[r2SCAN+U+rVV10] Rb7Mn2I11 in C2/c, #15: computed minimum direct band gap = 3.50 eV
[HSE06] chalcopyrite MgSiN2 in I-42d: computed minimum direct band gap = 4.96 eV; vs experiment: MgSiN2 (Pna21): smallest direct gap = 6.35 eV (film, optical transmittance)
[HSE06] LaPtSb in F-43m, #216: computed minimum direct band gap = 0.78 eV
[HSE06] CoAlB3O7(OH) in Fmm2, #42: computed minimum direct band gap = 3.61 eV
[r2SCAN+U] Cu5FeRh6O13 in P-6m2, #187: computed minimum direct band gap = 0.96 eV
[r2SCAN+U] LiMoSiO4 in Pnma, #62: computed minimum direct band gap = 4.11 eV
[r2SCAN] NaSmUO5 in P21/c, #14 (remark: 4f levels left out): computed minimum direct band gap = 1.72 eV
[r2SCAN] BaZn3O4 in I-42m, #121: computed minimum direct band gap = 1.74 eV
[r2SCAN] InZr2SiN5 in P4/nmm, #129: computed minimum direct band gap = 0.79 eV
[HSE06] discandium trisulfide (Sc2S3) in C2/m, #12: computed minimum direct band gap = 2.49 eV; vs experiment: Sc2S3 (Fddd): band gap = 2.8 eV
[r2SCAN+U] CuCd2O3 in C2/c, #15: computed minimum direct band gap = 0.54 eV
[HSE06] sodium yttrium sulfide (NaYS2) in R-3m, #166: computed minimum direct band gap = 4.17 eV, computed E_g^SOC = 3.23 eV, density ρ = 3.23 g/cm^3, energy relative to the most stable decomposition products = -153 meV/atom; vs experiment: NaYS2 (R-3m): optical gap = 4.01 eV (at room temperature, from photoluminescence excitation spectra, on an Eu-doped single crystal)
[HSE06] Cs2KOsO6 in Pmn21, #31: computed minimum direct band gap = 2.87 eV
[r2SCAN] Y4MnN5 in C2/m: computed minimum direct band gap = 0.17 eV
[r2SCAN+rVV10] Y2Zn2Se5 in C2221, #20: computed minimum direct band gap = 2.37 eV
[r2SCAN] CuSc2O3(TeO3) in P21/c: computed minimum direct band gap = 1.74 eV